Computed values

Calculations on LiNbO3-type ZnSnO3 (R3c) with DFT-r2SCAN yield a unit cell dimension a of 5.270 Å and a c-axis length of 14.02 Å. In experiments on it, a = 5.262, c = 14.003 Å (powder).
With DFT-r2SCAN, we obtain for Zn2La3Sr (P4/mmm) a unit cell dimension a of 3.864 Å and a c-axis length of 13.31 Å.
With DFT-PBEsol, we obtain for silicon-site lithium in gupeiite (Fe3Si) (1 out of 8) a unit cell dimension a of 5.531 Å, an average distance from the impurity site to the 8 nearest atoms of 2.411 Å and a change in cell volume per atom of 0.193 %.
With r2SCAN+D3(BJ), we obtain for sulfur-site selenium (site 5 of 8) in WNb2TaS8 (R3m) (1 out of 24) a unit cell dimension a of 3.293 Å, a c-axis length of 73.06 Å, an average distance from the impurity site to the 3 nearest atoms of 2.583 Å and a change in cell volume per atom of 0.587 %.
With r2SCAN+D3(BJ), we obtain for V3NbTe8 (R-3m) a unit cell dimension a of 7.328 Å, a c-axis length of 20.70 Å, a density of 6.553 g/cm³, a mean nearest-neighbour (NN) spacing of 2.727 Å and an average spacing between adjacent layers of 6.901 Å.
With r2SCAN+rVV10, we obtain for Cd substituting for Bi in GeBi2Te4 (R-3m) (1 in 8) a unit cell dimension a of 4.306 Å, a c-axis length of 41.54 Å, an average distance from the impurity site to the 6 nearest atoms of 3.081 Å and a change in cell volume per atom of -2.410 %.
With DFT-r2SCAN, we obtain for HfPtNiIn (F-43m) a unit cell dimension a of 6.427 Å, a density of 13.69 g/cm³, a mean nearest-neighbour (NN) spacing of 2.783 Å and a closest atom–atom distance of 2.783 Å.
With DFT-PBEsol, we obtain for Lu substituting for U in UPt2Si2 (Fmmm) (1 in 6) a unit cell dimension a of 5.547 Å, a lattice constant b of 5.818 Å, a c-axis length of 10.22 Å, an average distance from the impurity site to the 16 nearest atoms of 3.148 Å and a change in cell volume per atom of -0.105 %.
Calculations on AlLa2Mg (P4/mmm) with DFT-r2SCAN yield a unit cell dimension a of 3.847 Å, a c-axis length of 8.010 Å, a density of 4.611 g/cm³, a mean nearest-neighbour (NN) spacing of 3.337 Å and a closest atom–atom distance of 3.295 Å.
With DFT-r2SCAN, we obtain for AuNi8La3 (Cm) a unit cell dimension a of 8.762 Å, a lattice constant b of 5.059 Å and a c-axis length of 8.866 Å.
Calculations on lanthanum-site calcium in AuRh3La2Sb4 (C222) (1 out of 6) with DFT-r2SCAN yield a unit cell dimension a of 6.539 Å, a lattice constant b of 6.553 Å, a c-axis length of 10.44 Å, an average distance from the impurity site to the 18 nearest atoms of 3.552 Å and a change in cell volume per atom of -0.210 %.
With DFT-HSE06, we obtain for Y substituting for In in InS (Pnnm) (1 in 16) a unit cell dimension a of 4.529 Å, a lattice constant b of 10.93 Å, a c-axis length of 3.988 Å, an average distance from the impurity site to the 4 nearest atoms of 2.728 Å and a change in cell volume per atom of -3.377 %.